Computed values

Compound & Symmetry & Case & Theory & Cell volume per atom [Å³/atom] & expt. \\
\hline
tetragonal LaSbAs2O8 & I-4 & - & PBEsol0 & 12.3 & - \\
Zr2SSe2Te & P3m1 & - & rVV10 & 26.5 & - \\
tetragonal AgZn2InSe4 & I-42m & (001) biaxial strain, ε = -4.5% & AM05 & 24.7 & - \\
B3N2P & I-4m2 & - & PBEsol & 7.6 & - \\
SiZrCN & R3m & - & PBEsol & 10.1 & - \\
tetragonal LaRhZnGe2 & I-4m2 & - & SevenNet-l3i5 (machine-learned potential) & 19.2 & - \\
tetragonal PbSiN2 & I-42d & - & WC & 13.5 & - \\
In3GaS2Se4 & Cm & - & r2SCAN & 32.3 & - \\
tetragonal Cu3AsS4 & I-42m & - & r2SCAN+rVV10 & 17.9 & Cu3AsS4 (Pmn21): volume 18.46 Å³/atom (diffraction) \\
orthorhombic TiCoCuAl & Pmm2 & - & PBEsol & 12.8 & - \\
monoclinic Sr6Te2S3Se & C2 & - & r2SCAN & 31.4 & - \\
chalcostibite copper antimony disulphide & Pnma & (001) biaxial strain, ε = -1.6% & PET-OMat-S+D3(BJ) (machine-learned potential) & 19.7 & unstrained CuSbS2 (Pnma): volume 20.69 Å³/atom (diffraction) \\
AlBN2 & Cm & -0.5% biaxial strain in the (100) plane & rev-vdW-DF2 & 9.0 & - \\
hexagonal HfNi6Sn & P-6m2 & - & r2SCAN+rVV10 & 12.4 & - \\
cubic TiNbF6 & Fm-3m & - & PBEsol & 16.1 & - \\
tetragonal ZrAl2Si & I-4m2 & - & TPSS & 16.4 & - \\
monoclinic Pb3SnS4 & C2/m & - & optPBE-vdW & 27.0 & - \\
tetragonal In2PBi & I-42d & - & HSE06 & 31.3 & - \\
NbSi & Pnma & - & r2SCAN-L & 15.4 & - \\
tetragonal V4TiC4 & I4/m & - & HSE06 & 9.9 & - \\
tetragonal Zr4Si4Se3S & I4mm & - & PBEsol & 17.7 & - \\
tetragonal Ta4CuGa & I422 & - & MACE-MPA-0 (machine-learned potential) & 16.5 & - \\
monoclinic HgInAsSe & Cm & - & PBEsol & 28.5 & - \\
B1 cadmium(II) selenide & - & - & HSE06 & 23.0 & CdSe (P63mc): volume 28.05 Å³/atom (diffraction) \\